First-principles data

AM05 gives ordered Ge0.75Si0.25O2 (Cmmm, #65) a calculated largest energy gap near the Fermi level of 1.917 eV and a calculated occupied-unoccupied gap of 1.917 eV.

DFT-LDA predicts that B20 manganese monosilicide (001) (P213, #198) (9.0 Å thick) has an electron work function of 4.56 eV.

GGA-PBEsol predicts that intermetallic FeCoPt2 (110) (Pmmm, #47) (4.4 Å thick) (remark: doubtful: it includes the strain energy of another functional's geometry) has a surface energy σ of 2.05 J/m2.

DFT-LDA predicts that GeSiCSn (R3m, #160) has a DOS within ~0.4 eV of E_F of 0.058 states/eV per atom.

GGA-PBE gives ordered Ga0.6Al0.4As (100) (Imm2, #44) (6.1 Å thick) an ionisation energy of 5.16 eV.

GGA-PBE gives In2GaAlSb4 (indium gallium aluminum antimonide) (P3m1, #156) a lattice constant a of 4.536 Å and a c-axis length of 14.94 Å.

HSE06@PBE gives monoclinic gallium(III) sulfide (010) (Cc, #9) (9.6 Å thick) an ionisation energy of 6.90 eV.

GGA-PBEsol gives silver selenate (Ag2SeO4) (Fddd, #70) a mean atomic volume of 14.5 Å3/atom. Measurements on it find a volume of 14.60 Å³/atom (diffraction).

GGA-PBEsol predicts that rutile VO2 (P42/mnm) has a DOS within ~0.2 eV of E_F of 0.503 states/eV per atom, a spin polarization near the Fermi level of 82.99 % and a maximum site-projected spin moment of 1.015 μB.

HSE06@PBE predicts that ordered Mg0.5Zn0.5O (110) (P4/mmm, #123) (10.5 Å thick) has a calculated band gap E_g of 3.19 eV. Experimentally, Mg0.5Zn0.5O (alloy) has a band gap of 4.5 eV (film, metastable solid solution).

HSE predicts that alpha-HAlO2 (110) (5.5 Å thick) (remark: doubtful: the cells may differ in a second way, such as a distortion that only some of them made, so their differences needn't come from the stated change) has an ionisation energy of 8.21 eV.

GGA-PBEsol gives HfZrSi2O8 (I-4m2, #119) a lattice constant a of 6.599 Å and a c-axis length of 5.971 Å.

r2SCAN+rVV10 predicts that the point defect Te_I (site 2 of 2) in beta-bismuth monoiodide (C2/m, #12) (site fraction 1/12) has a calculated largest energy gap near the Fermi level of 0.650 eV and a calculated occupied-unoccupied gap of 0.000 eV. In experiments on undoped BiI (C2/m), the band gap is 0.09 eV (ARPES).

GFN1-xTB (tight binding) gives the point defect As_Si (site 1 of 5) in ordered Ge0.375Si0.625 (R3m, #160) (site fraction 1/20) a calculated occupied-unoccupied gap of 0.000 eV.

GGA-PBEsol gives Hf2NbTaTiC5 (Imm2, #44) a mean atomic volume of 11.3 Å3/atom.

PET-OMAD-S (machine-learned potential) predicts that the point defect W_Mo in TaMoSe4 (tantalum molybdenum selenide) (P-6m2, #187) (1-in-4 doping, with -0.75% equibiaxial strain parallel to (0001)) (remark: doubtful: it includes the strain energy of another functional's geometry) has a substitution energy E_sub of 0.37 eV.

GGA-PBE predicts that Lu3ScGa2Al2O12 (R3, #146) has a CBM effective mass of 0.42 m0.

PBE+D3(BJ) predicts that ordered In0.5Ga0.5P (Pmn21, #31) has a calculated band gap E_g of 1.02 eV. When In0.5Ga0.5P (alloy, F-43m) is measured, the band gap is 1.98 eV.

GGA-PBE predicts that gamma′-Cu3Al has a mean atomic volume of 12.5 Å3/atom.

PBE+D3(BJ) gives In3GaSe3S (Pm, #6) a CBM effective mass of 0.09 m0.

DFT-LDA gives AlGaP2 (P-4m2) a S-wave velocity of the polycrystalline material of 3.912 km/s and an elastic Debye temperature θ_D of 476.6 K.

WC gives the neutral point defect Vac_Cd (site 5 of 6) in Cd3S2Se (Cm, #8) (36-atom simulation cell) (remark: doubtful: the moment doesn't fit the electron count, so bands are partly filled on this k-mesh) a total spin magnetic moment of the cell of 0.989 μB and a maximum site-projected spin moment of 0.231 μB.

GGA-PBE gives rock-salt sodium chloride a G_Hill of 14.19 GPa, a Young's modulus (Voigt–Reuss–Hill average) of 35.51 GPa, an elastic tensor component C11 of 47.04 GPa, an elastic tensor component C12 of 12.18 GPa, an elastic tensor component C44 of 12.36 GPa and a Voigt-Reuss-Hill Poisson ratio ν_VRH of 0.251. In the lab, it shows a shear modulus of 15 GPa (halite), a Young's modulus of 40 GPa (rock salt), a C11 of 48.7 GPa (single crystal, 300 K), a C12 of 12.4 GPa (rock-salt, single crystal, 298 K), a C44 of 12.87 GPa (cubic, single crystal, 298 K) and a Poisson's ratio of 0.26 (rocksalt).

GGA-PBE gives the (100) face of TiVW2N2 (titanium vanadium tungsten nitride) (Imm2, #44) (4.2 Å thick) a mean nearest-neighbor separation of 2.088 Å, a film thickness measured between the outermost atomic centers of 2.806 Å and a smallest interatomic separation of 2.057 Å.

r²SCAN predicts that intermetallic MnFe2Co (110) (P4mm, #99) (3.9 Å thick) has an electron work function of 4.47 eV.

revPBE gives L12 Fe3Pd (111) (4.3 Å thick) a DOS within ~0.2 eV of E_F of 1.328 states/eV per atom, a spin polarization near the Fermi level of -77.23 % and a maximum site-projected spin moment of 2.892 μB.

GGA-PBE predicts that the (010) face of CoNiSi2 (cobalt nickel silicide) (Pmc21, #26) (11.6 Å thick) has a DOS within ~0.2 eV of E_F of 0.505 states/eV per atom.

DFT-LDA predicts that a sheet of Fe2AsI (P4mm) (2 layers) (remark: doubtful) has an electron work function of 5.28 eV.

PET-OMat-S (machine-learned potential) predicts that the (100) surface of Hf4AuZn (C2/m) (17.0 Å film) has a surface energy σ of 2.15 J/m2.

PBE0 gives the point defect Ga_Al in scandium aluminate (ScAlO3) (R32, #155) (site fraction 1/8) a calculated largest energy gap near the Fermi level of 7.002 eV and a calculated occupied-unoccupied gap of 7.002 eV.

GGA-PBEsol predicts that Sn4S5TeSe2 (Cm) has a mean atomic volume of 25.2 Å3/atom.

HSE predicts that the (11-20) face of InGa2Sb3 (indium gallium antimonide) (P3m1, #156) (8.8 Å thick) has an EA of 3.76 eV.